crystal	space group	system	experimental value	method	remark	result
Cd7S4Se3	R3m, No. 160	-	-	PBEsol	-	volume 26.1 Å³/atom
Ta3WAs4	C2	-	-	r²SCAN+SOC	-	formation energy -0.44 eV/atom
barium silver gold fluoride BaAgAuF6	C2, No. 5	-	-	SevenNet-0 (machine-learned potential)	-	formation energy -1.98 eV/atom
Ca4GeS5	I4	-	-	PBEsol	-	bulk modulus 59 GPa
HfAuSn intermetallic	F-43m, No. 216	-	-	PBEsol	-	elastic constant C44 27.33 GPa; Drude plasma energy (mean over directions) 4.370 eV; resistivity times mean free path, ρλ (mean over directions) 13.06 10⁻¹⁶ Ω m²; Poisson's ratio (Hill average) 0.408; longitudinal speed of sound in a polycrystal 3.508 km/s; transverse speed of sound in a polycrystal 1.385 km/s
Mg4GeSiO8	P3m1	-	-	TASK	-	hole mass (harmonic mean over directions) 4.185 m_e
LuFeNO	P4/mmm, No. 123	-	-	PBEsol+DMFT	-	largest lasting moment of a d shell in the paramagnet 3.824 μB; largest instantaneous moment of a d shell 3.853 μB
HfRuIrGa intermetallic	F-43m, No. 216	-	-	r2SCAN	-	density 14.74 g/cm³; mean distance to the nearest neighbour 2.706 Å; lattice constant a 6.249 Å; mean distance from the Hf site to its 8 nearest neighbours 2.706 Å
indium gallium arsenide InGa6As7	I-4m2, No. 119	-	-	PBEsol	doubtful: the gap is so narrow that the bands may be inverted	mean electron effective mass 0.02 m_e
Pd2In3 intermetallic	P-3m1, No. 164	-2.4% biaxial (0001) strain at constant perpendicular cell length	-	HSE06	-	calculated band gap 0.00 eV
delafossite AgAlO2	R-3m	-	AgAlO2 (P63/mmc): volume 11.09 Å³/atom (diffraction)	r2SCAN	-	volume 11.0 Å³/atom
indium lead sulfide InPbS3	P-31m, No. 162	-	-	BEEF-vdW	-	volume 29.8 Å³/atom
NiAu3 intermetallic	P4/mmm, No. 123	-	-	HSEsol	doubtful	mean Fermi velocity 8.193 10⁵ m/s
Sc2Hf2O7	Fd-3m	-	-	r2SCAN	-	lowest optical phonon at the zone centre (negative if imaginary) -138.7 cm⁻¹; mean electronic relative permittivity 4.763; long-wavelength refractive index (mean over directions) 2.182; birefringence (extraordinary less ordinary index) 0.000
Li2RaGeSe4	I-42m	+0.8% biaxial strain in the (001) plane	-	PET-MAD-S 1.6 (machine-learned potential)	-	volume 27.6 Å³/atom
CuGaSe2	Pm	at 0.5 GPa	CuGaSe2 (chalcopyrite, I-42d) at ambient pressure: highest zone-centre phonon 273 cm⁻¹ (single crystal, E mode, Raman)	PET-OMAD-S+D3(BJ) (machine-learned potential)	without LO-TO splitting	highest zone-center phonon frequency 268 cm-1
WPd3 intermetallic	I4/mmm, No. 139	-	-	PBEsol	-	density of states within about 0.2 eV of the Fermi level 0.653 states/eV per atom; mean Fermi velocity 3.901 10⁵ m/s
Nb4S5Se3	Cm	on the lattice of Mo4S5Se3	-	HISS+SOC	-	calculated band gap 0.00 eV
Sc2GaP	Cmcm	-1% biaxial strain in the (001) plane	-	HSE06	-	density of states within about 0.2 eV of the Fermi level 0.369 states/eV per atom; energy relative to the unstrained cell 2.462 meV/atom; mean in-plane stress, positive in tension -1.946 GPa
Pd5Hf intermetallic	Cmmm, No. 65	-	-	HSE06	-	density of states within about 0.2 eV of the Fermi level 0.218 states/eV per atom
Mg5CdS2Se4	P1, No. 1	-	-	PBEsol	-	formation energy -1.16 eV/atom
Cs2CdCl3I	I4mm, No. 107	-	-	PBEsol	-	mean electron effective mass 0.48 m_e
MnCo2Sn4 intermetallic	R-3m, No. 166	-	-	LDA	-	density of states within about 0.2 eV of the Fermi level 0.424 states/eV per atom
Cd2SnSiAsSb3	P1	-	-	HISS	-	hole mass (harmonic mean over directions) 0.129 m_e